According to r²SCAN, Ca5Zn6 in Cmmm, no. 65 has a bulk modulus of 36 GPa. According to r²SCAN, Sr9Ge5 in P6_3/m, no. 176 has a bulk modulus of 32 GPa. According to r²SCAN, Li3GaF6 in R3 has a bulk modulus of 67 GPa. At the r²SCAN level, LaRh2B2 in Fddd, no. 70 shows a bulk modulus of 171 GPa. According to r2SCAN+rVV10, Pb2Mn3O8 in C2/m, no. 12 has a bulk modulus of 84 GPa. According to GGA-PBEsol, HfCuGe in I4/mmm, no. 139 has a bulk modulus of 152 GPa. At the r²SCAN level, Ba2AuBi in Fm-3m, no. 225 shows a bulk modulus of 33 GPa. At the r2SCAN+rVV10 level, Sc3Ge7 in Cmmm, no. 65 shows a bulk modulus of 89 GPa. At the GGA-PBEsol level, Ba2ZnTeO6 in Fm-3m, no. 225 shows a bulk modulus of 131 GPa. Experiment gives Ba2ZnTeO6 (12-layer polytype, R-3m) a bulk modulus of 108 GPa (powder, synchrotron X-ray diffraction in a diamond anvil cell with neon). At the r²SCAN level, LiNiBi2 in P-3m1, no. 164 shows a bulk modulus of 43 GPa. According to r²SCAN, K2Cu5Te5 in Cmcm, no. 63 has a bulk modulus of 27 GPa. According to GGA-PBEsol, PtBiSb in P2_13, no. 198 has a bulk modulus of 107 GPa. At the r2SCAN+rVV10 level, KSb2Se4 in P-1, no. 2 shows a bulk modulus of 21 GPa. At the r2SCAN+rVV10 level, Cs2Pd3Te4 in Fmmm, no. 69 shows a bulk modulus of 21 GPa. At the r²SCAN level, Hf2NbSi2 in P4/mbm, no. 127 shows a bulk modulus of 168 GPa. According to r2SCAN+rVV10, Ba4Al3Si5 in P-6m2, no. 187 has a bulk modulus of 53 GPa. According to r²SCAN, HfZr2N4 in Cmc2_1, no. 36 has a bulk modulus of 240 GPa. According to r2SCAN+rVV10, B2 HfRu in Pm-3m, no. 221 has a bulk modulus of 214 GPa. At the r²SCAN level, Ag24Mg7VF48 in P-1, no. 2 shows a bulk modulus of 68 GPa. According to r2SCAN+rVV10, Sc4Zr3O12 in P-1, no. 2 has a bulk modulus of 197 GPa. At the r²SCAN level, wurtz-kesterite Li2ZnSnS4 shows a bulk modulus of 42 GPa. At the r²SCAN level, CuGe64 in R-3m, no. 166 shows a bulk modulus of 68 GPa. According to r²SCAN, Ti3ON in C2/m, no. 12 has a bulk modulus of 207 GPa. At the r²SCAN level, Ca4Pd4Si3 in C2/c, no. 15 shows a bulk modulus of 79 GPa. At the r²SCAN level, Mg2TeO5 in Cmcm, no. 63 shows a bulk modulus of 132 GPa. According to r²SCAN, Sr2Fe2Ge2N in C2/m, no. 12 has a bulk modulus of 56 GPa. According to r²SCAN, RuOs in P-6m2, no. 187 has a bulk modulus of 386 GPa. According to r2SCAN+U, NiSnO3 in R-3, no. 148 has a bulk modulus of 183 GPa. According to LDA, Zr3GaO in Cmcm has a bulk modulus of 165 GPa. According to r²SCAN, Ba3Pt2Zn2As4 in P-3m1, no. 164 has a bulk modulus of 68 GPa. According to r2SCAN+U, Hf2MoO6 in P-1, no. 2 has a bulk modulus of 239 GPa. According to r²SCAN, ScNi2Ge3 in I4/mmm, no. 139 has a bulk modulus of 93 GPa.